Calculated properties

PBEsol+D3(BJ) run on trigonal SrGaPO (P3m1) finished: theoretical band gap = 1.79 eV
SevenNet-0 (machine-learned potential) run on tetragonal TaNbRu4Ir2 (I4/mmm), on the lattice of TaNbRu4Ni2 finished: lowest optical phonon at the zone centre (negative if imaginary) = 70.72 cm⁻¹
DFT-PBEsol run on ScRhCd4 (F-43m) finished: energy of formation = -0.11 eV/atom
BEEF-vdW run on tetragonal ScRh2Ag (P4/mmm) finished: volume = 16.3 Å³/atom
GW (G0W0 from HSE06) run on chalcopyrite ZnGeAs2 (I-42d), -3% uniaxial strain along [100] finished: theoretical band gap = 1.26 eV; vs lab value: unstrained ZnGeAs2 (I-42d): band gap = 1.15 eV
PET-OMAD-S (machine-learned potential) run on orthorhombic Ga5Sn (Cmmm) finished: shear modulus (Hill average) = 3.90 GPa, Young's modulus (Hill average) = 11.41 GPa, Poisson's ratio (Hill average) = 0.464, longitudinal speed of sound in a polycrystal = 2.931 km/s, transverse speed of sound in a polycrystal = 0.764 km/s, elastic Debye temperature = 96.67 K
hybrid DFT (HSE06) run on tetragonal RbAg3Mg4Sb4 (I4mm) (remark: doubtful: it includes the strain energy of another functional's geometry) finished: energy of mixing from RbMgSb and AgMgSb in the P4/nmm structure = 58.97 meV/atom
DFT-PBEsol run on NaPtPS4 (I4/mcm) finished: mean electron mass = 0.54 m_e